According to r2SCAN, Ge2ZrTiO8 (Imm2) has a theoretical smallest direct gap of 2.114 eV.
At the PBEsol level, BrCl5CsIn2Y (P1, #1) shows a formation energy of -1.7 eV/atom.
According to PBEsol+D3(BJ), CuSnF6 (P-1) (-4.5% uniaxial strain along [010]) (remark: doubtful: the gap is so narrow that the bands may be crossed or inverted) has a theoretical band gap of 0.1 eV.
At the r2SCAN+D4 level, MgZn3Se4 (P-43m) shows a theoretical smallest direct gap of 2.134 eV.
According to r2SCAN, AlPtTi (P63/mmc, #194) (+2.4% uniaxial deformation along [11-20], cell otherwise fixed) has a theoretical band gap of 0.0 eV.
According to r2SCAN, Cu3RuY4 (P4/mmm, #123) has a theoretical band gap of 0.0 eV.
According to r2SCAN+SOC, F3SSe2Y3 (R32, #155) has a volume of 18 Å³/atom.
At the HSE06 level, Al2EuNiZn (I4mm, #107) shows a bulk modulus of 66 GPa.
At the rMS-RPBEl level, TaNbGa2 (Pm) shows a density of states within about 0.4 eV of the Fermi level of 0.280 states/eV per atom and an energy of mixing from NbGa and TaGa in the Cmcm structure of -2.196 meV/atom.
According to r2SCAN, Al2InPSb2 (Cm, #8) has a volume of 28 Å³/atom.
According to PET-MAD-S 1.6 (machine-learned potential), 1T-PdSe2 (at 5 GPa) has a volume of 19 Å³/atom. As measured, PdSe2 (Pbca) at ambient pressure has a volume of 21.20 Å³/atom (diffraction).
At the r2SCAN+SOC level, ordered Hf0.5Zr1.5Pd (P4mm, #99) shows a density of states within about 0.4 eV of the Fermi level of 0.669 states/eV per atom.
According to PBEsol, InSb-IV (Cmcm) has a longest distance from In to its first shell of neighbours of 3.508 Å.
At the SOGGA level, KLaS2 (R-3m, #166) (uniaxial strain ∥ [1-100]: +1.5%) shows a lowest optical phonon at the zone centre (negative if imaginary) of 94.99 cm⁻¹.
According to PBEsol, Al3IrMo3Rh (P3m1, #156) has a lowest optical phonon at the zone centre (negative if imaginary) of 106.5 cm⁻¹, a resistivity from phonons at 300 K (in the basal plane) of 47.57 μΩ cm, a resistivity from phonons at 300 K (along c) of 107.2 μΩ cm, an electron-phonon coupling constant λ of 0.553 and an electrons' mean free path at 300 K of 3.133 nm.
At the rVV10 level, PtSe4Ti (P-3m1, #164) shows an elastic constant C33 of 43.46 GPa, an elastic constant C44 of 16.68 GPa and a Poisson's ratio (Hill average) of 0.265.
According to HSE06+D3(BJ), S3SeSnTi (Pm, #6) has a volume of 21 Å³/atom.
At the LDA level, Rh3Ta (R-3m, #166) shows a density of states within about 0.4 eV of the Fermi level of 0.609 states/eV per atom.
At the HSE06 level, ordered In0.5Ga0.5P0.75As0.25 (R3m, #160) shows a theoretical band gap of 1.0 eV.
At the PET-OMat-S (machine-learned potential) level, HgCdZn2Se4 (Pmm2) shows a volume of 27 Å³/atom.
At the BLYP level, Hg4STe3 (R3m) (remark: doubtful: it includes the strain energy of another functional's geometry) shows a formation energy of 0.0 eV/atom.
According to r2SCAN, B11 AgTi has a volume of 17 Å³/atom. Experiment gives AgTi (P4/mmm) a volume of 17.17 Å³/atom (diffraction).
According to LDA, Al3CuNiRu (P4mm, #99) has a density of states within about 0.2 eV of the Fermi level of 0.374 states/eV per atom.
At the PBEsol level, AgLi2PS4 (I-42m) shows a mean electron effective mass of 0.59 m_e.